Calculations on monoclinic Sc₃Y₂N₅ (space group C2/m, no. 12) (+0.75% biaxial strain in the (001) plane) with DFT-PBE yield an atomic volume of 12.9 Å3/atom. Calculations on orthorhombic In₃AsSb₂ (space group Imm2, no. 44) (+0.75% biaxial strain in the (001) plane) with DFT-HSE06 yield a theoretical band-gap energy of 0.24 eV. Calculations on orthorhombic NiHfGe₂ (space group Pmn2₁, no. 31) with DFT-PBEsol yield a lattice constant a of 3.877 Å, a b of 5.974 Å, a lattice parameter c of 5.401 Å, a volumetric mass density of 10.15 g/cm3, a mean nearest-neighbour distance of 2.465 Å and a minimum first-shell distance around Hf of 2.679 Å. Calculations on orthorhombic Cd₄S₂TeSe (space group Pmm2, no. 25) (Pm order with 62% unlike pairs) with DFT-r2SCAN yield a total energy with respect to the Pm configuration with 46% unlike-atom pairs of 4.943 meV/atom. With DFT-PBEsol, we obtain for hexagonal VMg₁₄Na (space group P6̄m2, no. 187) (+0.8% biaxial strain in the (0001) plane) a magnetization M of 0.20 μB/atom. With RPBE, we obtain for Ta2NbW2C5 (space group R-3m) (at 10 GPa) a DOS near E_F (about ±0.2 eV) of 0.312 states/eV per atom. With SevenNet-0 (machine-learned potential), we obtain for trigonal Ga₅CdLi₆ (space group P3m1, no. 156) an atomic volume of 15.9 Å3/atom. With DFT-PBEsol, we obtain for monoclinic Ni₃PdGe₄ (space group Pm, no. 6) (at 3 GPa) a theoretical band-gap energy of 0.00 eV. Calculations on FeSi-type ruthenium monosilicide with DFT-r2SCAN yield an atomic volume of 13.0 Å3/atom. Calculations on Mn2SeSO8 (space group Amm2) (spins ferromagnetic) with rSCAN yield a magnetization M of 0.83 μB/atom. With DFT-PBEsol, we obtain for trigonal BiCa₂Cl (space group P3m1, no. 156) a compression modulus of 28 GPa. Calculations on orthorhombic Al₂Ga₃Sb₂As₃ (space group Imm2, no. 44) with DFT-PBE yield an E_f of -0.29 eV atom⁻¹. With AM05, we obtain for ScN (space group Fm-3m) (on the lattice of NbN) a DOS near E_F (about ±0.2 eV) of 0.037 states/eV per atom, a G_VRH of 191.6 GPa, an E_VRH of 463.4 GPa, an elastic modulus C11 of 551.8 GPa, an elastic modulus C12 of 123.0 GPa and an elastic modulus C44 of 177.7 GPa. With DFT-PBE, we obtain for InAlO3 (space group R3c) (+1% biaxial strain in the (0001) plane) an atomic volume of 10.7 Å3/atom. With DFT-PBEsol, we obtain for hexagonal indium phosphide (InP) (space group P6₃mc, no. 186) (on the lattice of InAs) a compression modulus of 37 GPa. In the lab, unstrained InP (zincblende, F-43m) shows a bulk modulus of 71.1 GPa (ultrasonic). With DFT-PBEsol, we obtain for rhombohedral Ga₅Y₂N₇ (space group R3̄m, no. 166) a volumetric mass density of 6.852 g/cm3, a mean nearest-neighbour distance of 2.188 Å, a lattice constant a of 3.154 Å, a lattice parameter c of 52.71 Å and a mean distance between the gallium site and the 6 closest atoms of 2.173 Å. With DFT (LDA), we obtain for tetragonal InLi₂Cl₅ (space group I4/m, no. 87) (remark: doubtful) a hole effective mass (harmonic mean over directions) of 3.266 mₑ. With DFT-PBEsol, we obtain for tetragonal SnPb₃SeTe₃ (space group P4/mmm, no. 123) (-0.5% uniaxial strain along [110]) an atomic volume of 31.2 Å3/atom. With DFT-PBEsol, we obtain for tetragonal Ga₂MnLa (space group P4/mmm, no. 123) a magnetization M of 0.78 μB/atom. Calculations on low cristobalite (silica) (+1% biaxial strain in the (100) plane) with DFT-PBEsol yield an atomic volume of 15.3 Å3/atom. As measured, unstrained SiO2 (P41212) has a volume of 14.40 Å³/atom (338 K, diffraction). Calculations on T′-phase neodymium cuprate with DFT-PBE yield a lattice constant a of 3.953 Å, a lattice parameter c of 11.98 Å, a volumetric mass density of 7.379 g/cm3, a mean nearest-neighbour distance of 2.178 Å, a minimum first-shell distance around O of 1.976 Å and a longest O bond length in the first coordination shell of 2.329 Å. Measurements on it find a = 3.9, c = 12.2 Å (T' (214-T'), approximate, rounded value) and a density of 7.3 g/cm³ (tetragonal). With HSE06@PBE, we obtain for wurtzite zinc selenide a theoretical minimum direct energy gap of 2.408 eV. Experimentally, it has a band gap of 2.8 eV (wurtzite). With DFT-PBEsol, we obtain for orthorhombic Zr₂PbCaO₆ (space group Amm2, no. 38) (at 8 GPa) a hole effective mass (harmonic mean over directions) of 0.531 mₑ. With PBE+D3(BJ), we obtain for 3R-molybdenum disulfide (+1% biaxial strain in the (0001) plane) a lattice constant a of 3.183 Å, a lattice parameter c of 17.87 Å, a volumetric mass density of 5.086 g/cm3, a mean nearest-neighbour distance of 2.406 Å, a minimum first-shell distance around S of 2.405 Å and a longest S bond length in the first coordination shell of 2.406 Å. In experiments on unstrained MoS2 (3R, R3m), a = 3.163, c = 18.37 Å (single crystal) and the density is 5.0098 g/cm³ (single crystal).